W4S5Se3 (Cm), ultrathin sheet, 2-layer; HSE06@PBE (remark: doubtful); electron affinity: 3.0 eV
zincblende gallium nitride (F-43m), (110) facet, t_film = 9.7 Å; LDA; electron affinity: 4.7 eV; vs expt.: GaN (P63mc): electron affinity = 4.1 eV (n-type)
SrAl2Si2 (P-3m1), neutral Al vacancy, 30-atom cell, from the pure elements; PBE+D3(BJ) (remark: doubtful: it includes the strain energy of another functional's geometry); defect formation energy: 2.6 eV
Ti3CN2 (P-3m1), neutral Ti monovacancy (next to 6 N), supercell size: 24 atoms; PBEsol; mean outward shift of the defect site's first shell of neighbours: 0.072 Å; largest shift of a host atom: 0.073 Å
Al2PbGeI2, Sn dopant on a Ge site in a sheet, on 1 of 4 sublattice sites; PBE (remark: doubtful); work function: 4.0 eV
TaWGe2Si2 (Amm2), (010) facet, t_film = 4.6 Å; MACE-MPA-0 (machine-learned potential); surface energy: 1.4 J/m2
SnPbSTe (R3m), (11-20) surface, 4.4 Å film; HSEsol; theoretical band gap: 1.8 eV
nisbite (nickel diantimonide), (100) facet, t_film = 10.4 Å; PBE; surface energy: 1.0 J/m2
WMoO6 (P4cc), Nb dopant on a Mo site, on 1 of 4 sublattice sites; r²SCAN (remark: doubtful: it includes the strain energy of another functional's geometry); substitution energy: -0.6 eV
VMoCo2Si2 (Pmn2_1); PBEsol; volume: 12 Å³/atom
ScNb3Re2 (Imm2); r²SCAN; energy of formation: -0.2 eV/atom
Ta4Nb2CN2 (P1); MACE-MPA-0 (machine-learned potential); bulk modulus: 279 GPa
Ti2SiGe (Pm), As dopant on a Si site (site 1 of 4), on 1 of 8 sublattice sites; PBEsol; density of states within about 0.4 eV of the Fermi level: 0.596 states/eV per atom
WMo2 (P-3m1); AM05; density of states within about 0.4 eV of the Fermi level: 0.618 states/eV per atom
alpha-Ta2C (P-3m1), (10-10) surface, 10.8 Å film; PBE; work function: 3.7 eV
GeSi4C (P3m1), (11-20) facet, t_film = 5.4 Å; r²SCAN; theoretical band gap: 0.0 eV
ZnCdSe2 (P-4m2); MACE-MPA-0+D3(BJ) (machine-learned potential); bulk modulus: 25 GPa
Fe2Co4InAl (R-3m); PET-OMat-S (machine-learned potential); bulk modulus: 176 GPa
zirconium ditelluride (ZrTe2) (P-3m1), neutral Zr self-interstitial, 27-atom supercell at -0.75% (0001) epitaxial strain; PBE+D3(BJ); largest shift of a host atom: 0.157 Å
MnFe2Si (Fm-3m), Mg dopant on a Mn site, on 1 of 8 sublattice sites; r²SCAN (remark: doubtful); density of states within about 0.4 eV of the Fermi level: 0.500 states/eV per atom; spin polarisation near the Fermi level: 75.64 %; net spin moment of the cell: 19 μB; largest spin moment on one atom: 2.830 μB
tin nitride (Sn3N4) (I4_1/amd), In dopant on a Sn site (4-fold site), on 1 of 12 sublattice sites; r²SCAN; net spin moment of the cell: 0.993 μB; largest spin moment on one atom: 0.107 μB
alpha-cristobalite SiO2 (P41212), (001) surface, 8.8 Å film; r²SCAN (remark: doubtful: it includes the strain energy of another functional's geometry); surface energy: 2.2 J/m2; vs expt.: SiO2 (amorphous): mean surface energy = 0.259 J/m² (296 K, surface enthalpy, dried precipitated silica gel, heat of solution calorimetry)
MgZnO2 (C2/m), neutral Zn vacancy, 48-atom cell, from the pure elements; r²SCAN (remark: doubtful); defect formation energy: 5.0 eV
LiPt6Pd (P4/mmm), Ga substituting for Li, 1 in 4; PBE; lattice constant a: 3.924 Å; lattice constant c: 7.848 Å; mean distance from the doped site to its 12 nearest neighbours: 2.762 Å; change in volume per atom: 0.644 %
HfMo2 (Fd-3m), Ti substituting for Hf, 1 in 8; PBEsol; lattice constant a: 7.476 Å; mean distance from the doped site to its 16 nearest neighbours: 3.122 Å; change in volume per atom: -0.752 %
YScN2 (P4/mmm); SevenNet-l3i5 (machine-learned potential); shear modulus (Hill average): 116.6 GPa; Young's modulus (Hill average): 286.4 GPa; elastic constant C11: 331.9 GPa; elastic constant C12: 90.14 GPa; elastic constant C13: 101.3 GPa; elastic constant C33: 331.6 GPa
In2Ga2P3As (Cmm2); GFN1-xTB (tight binding); bulk modulus: 70 GPa
2H graphite (carbon); LDA (remark: doubtful: the pseudopotential, basis or grid may have caused an error); volume: 9 Å³/atom; vs expt.: volume = 8.82 Å³/atom (diffraction)
WTiIr2O8 (Immm); PBEsol; elastic Debye temperature: 439.3 K
ReCoB, (100) film, about 8 Å thick, with Pt for the outermost Co; PBEsol; mean distance to the nearest neighbour: 2.148 Å; height between the outermost atoms: 7.902 Å; distance from a replaced site to the nearest atom of the rest of the film: 2.076 Å
Ruddlesden–Popper Sr3Ti2O7 (I4/mmm); B3LYP; theoretical widest gap near the Fermi level: 3.667 eV; theoretical gap between filled and empty levels: 3.667 eV; vs expt.: band gap = 3.2 eV (layered perovskite)
In3Ga5As8 (Cm); PBE; volume: 26 Å³/atom